{"compound": "C15 ScAl2", "system": "at 9 GPa", "method": "PBEsol", "V/N [Å3/atom]": 16.4}
{"compound": "SnSi2O6", "space_group": "C2, monoclinic", "system": "on the lattice of TiSi2O6", "method": "PBEsol", "remark": "doubtful", "electron effective mass m* [mₑ]": 0.59}
{"compound": "TaMnCoAl", "space_group": "F-43m, cubic", "method": "r²SCAN", "m_h* (harmonic average over directions) [mₑ]": 0.659}
{"compound": "NaBa3BiO6", "space_group": "R-3c, rhombohedral", "system": "+1% uniaxial strain along [1-100]", "method": "LDA", "c-axis lattice parameter [angstrom]": 11.98, "D_calc [g/cm^3]": 6.662, "nearest-neighbor distance averaged over all atoms [angstrom]": 2.284, "minimum first-shell distance around Na [angstrom]": 2.448, "d_max from Na to its first coordination shell [angstrom]": 2.465, "mean transverse normal strain [%]": -0.284}
{"compound": "Hf2TiCrN4", "space_group": "P2/m, monoclinic", "system": "+3% biaxial strain in the (100) plane, other dimensions held", "method": "r2SCAN+rVV10", "magnetization M [μB per atom]": 0.28}
{"compound": "ScVBr6", "space_group": "P-31m, trigonal", "system": "on the lattice of ScVCl6", "method": "PBE+D3(BJ)", "magnetization M [μB per atom]": 0.25}
{"compound": "ordered Zr0.5Ti0.5N", "space_group": "P4/mmm, tetragonal", "system": "+1.5% uniaxial strain along [001]", "method": "PBE", "DOS within ~0.2 eV of E_F [states/eV per atom]": 0.437, "average Fermi velocity [10⁵ m/s]": 7.018, "energy relative to the unstrained structure [meV/atom]": 3.434, "σ_uniaxial (tensile > 0) [GPa]": 6.711}
{"compound": "VMoTe2", "space_group": "P-3m1, trigonal", "method": "PBEsol", "remark": "doubtful", "magnetization M [μB per atom]": 0.24}
{"compound": "BaScInSi2", "space_group": "Cmmm, orthorhombic", "system": "+2.4% biaxial strain in the (001) plane", "method": "PBE", "remark": "doubtful", "energy relative to the unstrained structure [meV/atom]": 3.928}
{"compound": "rutile MgF2", "space_group": "P42/mnm, tetragonal", "system": "-4.5% uniaxial strain along [100], other dimensions held", "method": "PBEsol", "static ε_r": 5.2, "measured": "unstrained MgF2 (P42/mnm): static permittivity = 5.1 (hundreds of MHz to tens of GHz)"}
{"compound": "MnCo2NiAl4", "space_group": "Cmmm, orthorhombic", "system": "Cmmm order with 71% unlike pairs", "method": "SevenNet-l3i5 (machine-learned potential)", "formation energy per atom [eV/atom]": -0.58}
{"compound": "LaAgSb2", "space_group": "P4/nmm, tetragonal", "method": "PBEsol", "second-order elastic constant C44 [GPa]": 38.56, "isotropic Poisson ratio (VRH)": 0.285, "longitudinal wave velocity of the polycrystalline aggregate [km s⁻¹]": 3.842, "transverse elastic wave velocity in the polycrystal [km s⁻¹]": 2.107, "Debye temperature from elastic constants [K]": 237.6, "measured": "Debye temperature = 260 K (layered tetragonal Sb-square-net structure, single crystal, calorimetric, relaxation calorimetry)"}